First-principles data

With DFT-HSE06, we obtain for SrCaTi2O6 in I-42m a computed smallest direct gap of 3.632 eV.

In experiments on bulk TiO2 (rutile, P42/mnm), the smallest direct gap is 3.2 eV. Calculations on the (100) surface of rutile TiO2 in P42/mnm (11.5 Å film) with RPBE yield a computed smallest direct gap of 2.154 eV.

Experimentally, bulk FeAsS (P21/c) has a band gap of 0.78 eV. Calculations on the (001) facet of arsenopyrite FeAsS (5.3 Å thin film) with PW91 (remark: doubtful: the gap is so narrow that the bands may be crossed or inverted) yield a computed smallest direct gap of 0.025 eV.

Calculations on a (11-20) surface slab of NaBiS2 (approx. thickness: 8 Å, orientation: {110} (parent cubic basis), substitution: Sb for outermost Bi) with DFT-HSE06 yield a computed smallest direct gap of 2.603 eV.

With DFT-HSE06, we obtain for the (110) facet of ordered Cd0.5Zn0.5Te in I-42d (4.4 Å thin film) a computed smallest direct gap of 2.977 eV.

Calculations on the (11-20) facet of AlBAsSb in R3m (3.9 Å thin film) with DFT-HSE06 yield a computed smallest direct gap of 2.007 eV.

With HSE06@PBE, we obtain for a 2D form of W2MoS4Se2 in Cm (1-layer slab) a computed smallest direct gap of 2.329 eV.

In the lab, bulk Sb2SeTe2 (R-3m) shows a band gap of 0.34 eV (296 K, optical transmission). With HSEsol, we obtain for the (010) facet of Sb2SeTe2 in Cm (8.4 Å thin film) a computed smallest direct gap of 1.551 eV.

Experiment gives bulk ZnO (P63mc) a band gap of 3.2 eV (bulk). With PBE0@PBE, we obtain for the (10-10) facet of wurtzite ZnO in P6_3mc (14.2 Å thin film) a computed smallest direct gap of 3.138 eV.

Calculations on a 2D form of MoSTe in R3m (1-layer slab) with LDA (VWN)+SOC yield a computed smallest direct gap of 1.315 eV.

Calculations on the (0001) facet of beta-Ge3N4 (6.1 Å thin film) with PBE0@PBE yield a computed smallest direct gap of 3.208 eV.

Experimentally, bulk MgCl2 (R-3m) has a band gap of 9.2 eV. Calculations on a 2D form of MgCl2 in Pmma (1-layer slab) with DFT-HSE06 yield a computed smallest direct gap of 6.066 eV.